DFT results

## RbScO2 (P63/mmc)
DD-r2SCANH with spin-orbit coupling results
calculated energy band gap: 6.32 eV

## ScSiCl (P4/nmm)
r2SCAN+rVV10 results
calculated energy band gap: 0.00 eV

## orthorhombic lanthanum scandate (LaScO₃) (Imma)
hybrid DFT (HSE06) results
calculated energy band gap: 5.57 eV
measured: LaScO3 (Pnma): band gap = 6.0 eV (onset of optical conductivity)

## orthorhombic GaRhCl₆ (Pnn2), non-spin-polarized
DFT (r2SCAN) results
calculated energy band gap: 1.95 eV

## Na2PbHg3Cl12 (C2/m)
HSE06+D3 results
calculated energy band gap: 2.64 eV

## rhombohedral HfP₂S₆ (R3)
vdW-DF3-opt2 results
calculated energy band gap: 1.90 eV

## orthorhombic copper aluminum disulfide (CuAlS₂) (Pmc2₁)
hybrid DFT (HSE06) results
calculated energy band gap: 2.97 eV
measured: CuAlS2 (chalcopyrite, I-42d): band gap = 3.49 eV

## B2 ScRu (Pm-3m)
DFT (PBE) results
calculated energy band gap: 0.00 eV

## monoclinic CuScSe₂ (C2/m)
hybrid DFT (HSE06) results
calculated energy band gap: 1.54 eV

## tetragonal Lu₄YON₄ (I4/m)
DFT (PBE) results
calculated energy band gap: 0.00 eV

## monoclinic Ca₂(CN₂)Cl₂ (C2/m)
GW (G0W0 from r2SCAN) results
calculated energy band gap: 7.16 eV

## tetragonal LaBi₂O₄I (P4/mmm)
HSE06+D3 results
calculated energy band gap: 2.09 eV

## Ruddlesden-Popper SrSm₂Al₂O₇
hybrid DFT (HSE06) results
remark: 4f levels left out
calculated energy band gap: 5.09 eV

## orthorhombic K₃Cu₃Se₂S (Cmcm)
r2SCAN+rVV10 results
calculated energy band gap: 0.72 eV

## ThIF3 (Pnma)
r2SCAN+rVV10 results
calculated energy band gap: 2.72 eV

## orthorhombic Mo₃N₂S₆ (Amm2)
DD-r2SCANH with spin-orbit coupling results
calculated energy band gap: 2.29 eV

## trigonal sodium hexachloropalladate(IV) (Na₂PdCl₆) (P3̄1m)
hybrid DFT (HSE06) results
calculated energy band gap: 2.89 eV

## hexagonal BaCu (P6/mmm)
DFT (r2SCAN) results
calculated energy band gap: 0.00 eV

## rhombohedral ScGaCO (R3m)
HSE06+D3 results
calculated energy band gap: 1.92 eV

## NaMgCl3 (R-3)
hybrid DFT (HSE06) results
calculated energy band gap: 6.87 eV

## monoclinic CsTlF₂ (P2₁/c)
hybrid DFT (HSE06) results
calculated energy band gap: 4.80 eV

## Na2Si2O5 (P21/c)
DD-r2SCANH results
calculated energy band gap: 9.12 eV

## orthorhombic ZnMoO₄·H₂O (Fddd)
DD-r2SCANH with spin-orbit coupling results
calculated energy band gap: 7.80 eV

## Ca5Au4 (P21/c)
DFT (PBE) results
calculated energy band gap: 0.00 eV

## orthorhombic YRuIn (Pnma)
DFT (r2SCAN) results
calculated energy band gap: 0.00 eV

## CsIrSn4 (I4/mcm)
DFT (PBE) results
calculated energy band gap: 0.00 eV

## tetragonal BaAg₂SiSe₄ (I4̄2m)
DFT (r2SCAN) results
calculated energy band gap: 0.73 eV
measured: band gap = 1.83 eV (tetragonal)

## TlPO4 (Cmcm)
r2SCAN+rVV10 results
calculated energy band gap: 1.46 eV

## orthorhombic barium titanate (BaTiO₃) (Amm2)
r2SCAN+rVV10 results
calculated energy band gap: 2.56 eV
measured: BaTiO3 (P4mm): band gap = 3.3 eV (n-type)

## MgCu2-type ScAl₂
DFT (r2SCAN) results
calculated energy band gap: 0.00 eV
measured: band gap = 0 eV (C15 (Cu2Mg type), a metal, no gap)

## monoclinic Ac₃Al₃Si₃O₁₂N₂ (C2)
DD-r2SCANH with spin-orbit coupling results
calculated energy band gap: 6.44 eV

## alpha-cesium antimony chloride (P3̄m1)
hybrid DFT (HSE06) results
calculated energy band gap: 2.90 eV
measured: optical gap = 2.86 eV (295 K, UV-vis absorption)